Calculated properties

Compound; Space group; Case; Method; Formation energy [eV per atom]; expt.
wurtz-kesterite Li2ZnSnS4; -; -; r²SCAN; -1.1; -
Pb6Ta8O25; C2; -; HSE06; -2.5; -
SrSm2FeSe5; I4/mcm; -; r²SCAN; -1.7; -
Y3ZrN4; C2/m; -; r²SCAN; -2.0; -
LiNO2·H2O; P21/c; -; r²SCAN+D4; -1.0; formation enthalpy = -676.1 kJ/mol for LiH2NO3, or -1.001 eV/atom (298.15 K, National Bureau of Standards evaluation of thermochemical measurements)
LiMgVO4; Cmcm; -; r²SCAN; -2.7; -
K3Au3Br8; C2/c; -; r²SCAN+rVV10; -1.0; -
SnIr2O6; C2/m; -; r²SCAN+rVV10; -1.1; -
alpha-WC; -; -; r²SCAN; -0.2; formation enthalpy = -38 kJ/mol, or -0.197 eV/atom (298 K)
Sr9Ca17PbO27; R3m; -; r²SCAN; -3.0; -
CuIn3As2Se2; P-4m2; -; r²SCAN+rVV10; -0.4; -
Pt5AgAs; P4/mmm; -; r²SCAN; -0.1; -
TiGeO4; Cmmm; -; HSE06; -2.4; -
AuRhTe4; C2/m; -; r²SCAN+rVV10; -0.3; -
BaAgO2; Cmcm; -; r²SCAN; -1.6; -
BiSc2O2; I4/mmm; -; r²SCAN; -2.8; -
MnCu5; C2/m; -; r²SCAN; 0.0; -
Ti2ReIn; Fm-3m; -; r²SCAN; -0.3; -
Cs6Mn3Cl14; P3; -; r²SCAN+U+rVV10; -1.9; -
Sm11Mg9Ni4; Cmmm; -; r²SCAN; -0.2; -
Sr2CuSi; Amm2; -; r²SCAN; -0.3; -
La4Ag3Ga; C2/m; no spin; r²SCAN; -0.3; -
PbBiVO5; C2/m; -; r²SCAN; -1.9; -
ScTe; Fm-3m; -; r²SCAN+rVV10; -1.3; -
LiRh2As; Fm-3m; -; r²SCAN; -0.6; -
In2Te3; P-3m1; -; r²SCAN+rVV10; -0.4; In2Te3 (F-43m): formation enthalpy = -47 kcal/mol, or -0.408 eV/atom (298 K)
orthoenstatite MgSiO3; -; -; r²SCAN; -3.1; formation enthalpy = -3.2019 eV/atom (enstatite, 298 K)
GaAl4Sb5; Imm2; -; r²SCAN+rVV10; -0.2; -
Cd2SeS; P3m1; -; r²SCAN+D4; -0.8; -
zinc-blende CoO; -; -; r²SCAN+U; -1.2; CoO (cubic, Fm-3m): formation enthalpy = -239.3 kJ/mol (298 K)
Mo3Zn2N; P4_132; -; r²SCAN+rVV10; -0.2; -
ErPtAs; P6_3/mmc; -; r²SCAN; -1.4; -